Calculated properties

L12 NbRu3 (Pm-3m), -2.4% biaxial strain in the (001) plane by CHGNet 0.3.0 (machine-learned potential) (remark: without LO-TO splitting) => ω_max(Γ) 134 1/cm
B2 CoSi by PBE (remark: doubtful) => net magnetic moment μ 0.31 Bohr magnetons per atom
tetragonal BaPbZr2O6 (P4/mmm) by PBEsol (remark: doubtful: it includes the strain energy of another functional's geometry) => formation energy -2.92 eV/atom
tetradymite-type Sb2SeTe2, +2.25% [11-20]/[0001] shear strain by SevenNet-l3i5+D3(BJ) (machine-learned potential) (remark: without LO-TO splitting) => ω_max(Γ) 186 1/cm [lab value: unstrained Sb2SeTe2 (rhombohedral tetradymite-type, R-3m): highest zone-centre phonon 168 cm⁻¹ (300 K, polarised micro-Raman)]
rhombohedral CrGeTe3 (R-3), at the lattice parameters of CrSiTe3 by TASK => calculated band gap 0.44 eV [lab value: unstrained CrGeTe3 (R-3): band gap 0.6 eV (indirect, approximate)]
trigonal Au8WSSe6 (P3m1) by rVV10 => volumetric mass density 9.377 g cm⁻³, average nearest-neighbor distance 2.560 Å, lattice parameter a 4.224 Å, c 25.96 Å, average distance from the Au site to the atoms in its nearest-neighbour shell 2.698 Å
rhombohedral Dy2Cr3Fe14P3 (R-3m) by PBE => lattice parameter a 9.060 Å, c 12.93 Å
tetragonal GaAl3N4 (P-4m2), (110) in-plane biaxial strain of -3.6%, no out-of-plane cell relaxation by r²SCAN => calculated smallest direct gap 3.881 eV [lab value: GaAl3N4 (alloy, P63mc): band gap 5.2 eV (film, doped, 295 K, photoluminescence)]
trigonal RbLiCu2Te2 (P-3m1) by PET-OMAD-S (machine-learned potential) (remark: without LO-TO splitting) => ω_max(Γ) 296 1/cm
Bi (Im-3m) by r²SCAN => atomic volume 31.1 Å³ per atom [lab value: Bi (R-3m): volume 35.39 Å³/atom (diffraction)]
orthorhombic Fe2Co (Fmmm), (010) in-plane biaxial strain of -1.5% by PET-OMat-S (machine-learned potential) => strain energy Es 5.468 meV atom⁻¹, average in-plane normal stress (+ tensile, − compressive) -5.279 GPa
wurtzite GaN, +2% [1-100] uniaxial strain, lateral dimensions fixed by TPSS => calculated smallest direct gap 1.727 eV [lab value: unstrained GaN (wurtzite, P63mc): band gap 3.4 eV (optical)]
tetragonal Hf2AgCd (P4mm), (001) in-plane biaxial strain of -1.5% by PBE => atomic volume 20.7 Å³ per atom
layered hexagonal ScN by r²SCAN => atomic volume 13.4 Å³ per atom [lab value: ScN (Fm-3m): volume 11.46 Å³/atom (diffraction)]
Zn2STe (P3m1), -1.5% biaxial strain in the (11-20) plane by Stillinger-Weber (force field) (remark: without LO-TO splitting) => ω_max(Γ) 426 1/cm
cubic Sr2Si (Fm-3m), at the lattice parameters of Ca2Si by SevenNet-l3i5 (machine-learned potential) => bulk modulus 62 GPa
anatase TiO2 by r2SCAN+D3(BJ) => static dielectric constant ε0 44.7 [lab value: static permittivity 31 (anatase, average over directions)]
monoclinic SnSiO4 (P21), (010) in-plane biaxial strain of -1% by PET-MAD-S 1.6 (machine-learned potential) => strain energy Es 0.538 meV atom⁻¹, average in-plane normal stress (+ tensile, − compressive) -0.598 GPa
orthorhombic TaWN2 (Pmm2) by r²SCAN (remark: doubtful: it includes the strain energy of another functional's geometry) => formation energy -0.78 eV/atom
trigonal InGa3Te4 (P3m1), ε_[1-100] = +1%, uniaxial by PBE+D3(BJ) => mean ε_trans -0.254 %
GeSi4C5 (R3m) by PET-OMAD-S+D3(BJ) (machine-learned potential) => bulk modulus 213 GPa
orthorhombic KLaTi2O6 (Pmm2) by PBEsol => atomic volume 11.8 Å³ per atom
rhombohedral Mg2PI (R3m) by PBE+D3(BJ) => bulk modulus 29 GPa
orthorhombic SrCaSn (Pnma) by PBEsol => atomic volume 33.8 Å³ per atom [lab value: volume 35.12 Å³/atom (diffraction)]